| formula | space group | case | functional | remark | result | experiment |
|---|---|---|---|---|---|---|
| barium monoxide | - | (10-10) slab, approximately 8 Å thick, with Pb on the outermost Ba sites | rev-vdW-DF2 | - | calculated E_g 1.50 eV | - |
| MoTe8TiW2 | P3m1 | neutral W vacancy (site 2 of 2), 36-atom cell, μ_i = μ_i(pure element) | HSE | doubtful: it includes the strain energy of another functional's geometry | defect formation enthalpy ΔH_f 3.78 eV | - |
| LaNb2O6 | C2/m | (110) surface plane, 3.7 Å thick film | HSE | - | calculated E_g 0.00 eV | - |
| AlAsGaSb | Pmm2 | (010) surface plane, 14.6 Å thick film | HSE | - | mean nearest-neighbour (NN) spacing 2.527 Å; z_max − z_min of the slab's atomic positions 13.35 Å; shortest interatomic distance d_min 2.425 Å | - |
| CuAgB2Se4 | I-4 | - | HSE | - | calculated E_g 2.66 eV | - |
| LuNaSe2 | R-3m | (11-20) surface plane, 10.0 Å thick film | AM05 | - | electron affinity 2.71 eV | - |
| Hf2N3Sr | Immm | neutral N vacancy (4-fold site), 30-atom host supercell | r²SCAN | - | average outward displacement of the defect's nearest neighbors 0.013 Å; largest atomic shift in the host crystal 0.080 Å | - |
| Al2As3B3Sb2 | Imm2 | (010) surface plane, 7.5 Å thick film | HSE | - | calculated E_g 0.00 eV | - |
| Cl2H4MnOS | C2 | - | rev-vdW-DF2 | - | average volume per atom 14.8 Å^3/atom | - |
| AsFrSn | P6_3mc | (10-10) surface plane, 7.3 Å thick film | HISS+SOC | doubtful: it includes the strain energy of another functional's geometry | surface energy per unit area 0.42 J m-2 | - |
| CrRu2 | C2/m | (100) surface, 4.6 Å film | HSEsol | doubtful: it includes the strain energy of another functional's geometry | surface energy per unit area 3.32 J m-2 | - |
| chalcopyrite copper aluminum sulfide | I-42d | B-for-Al substitution, 12.5% B-doped | r2SCANh | - | calculated widest gap in the density of states around E_F 3.022 eV; calculated E_gap (HOMO-LUMO) 3.022 eV | CuAlS2 (I-42d): band gap 3.55 eV (as the free exciton's energy, at 10 or 77 K, by photoluminescence, on a single crystal) |
| Hf4SSe9Ti | Cm | atomically thin sheet, 1-layer-thick film | PET-OMAD-S+D3(BJ) (machine-learned potential) | - | cleaving energy 0.73 J m-2 | - |
| Au4CaPd2 | I4/mmm | - | GGA-PBEsol | - | electronic DOS in a window of about ±0.4 eV centered on the Fermi energy 0.385 states/eV per atom; Voigt–Reuss–Hill shear modulus 40.56 GPa; VRH Young's modulus 110.7 GPa; elastic constant C11 179.9 GPa; elastic constant C12 132.9 GPa; elastic constant C13 94.48 GPa | - |
| Ag2Br6Rh | P-31m | neutral O interstitial, 27-atom host supercell | LDA | - | electronic DOS in a window of about ±0.4 eV centered on the Fermi energy 0.666 states/eV per atom | - |
| IrRh2W | Amm2 | neutral Rh vacancy (site 3 of 3), 32-atom cell, μ_i = μ_i(pure element) | r²SCAN | - | defect formation enthalpy ΔH_f 2.27 eV | - |